Calculated properties

wurtzite GaAs in P6_3mc, no. 186 / DFT-LDA / volume 22 Å³/atom; vs experimental value: GaAs (F-43m): volume = 22.59 Å³/atom (diffraction)
tetragonal Al2Se2Te in I4_1md, no. 109 / vdW-DF-cx / volume 28 Å³/atom
orthorhombic ordered Cd0.25Mg0.75Te in Pmm2, no. 25 / r2SCAN meta-GGA / volume 34 Å³/atom
monoclinic Al2Si2SO5 in Cm, no. 8 / LAK / volume 12 Å³/atom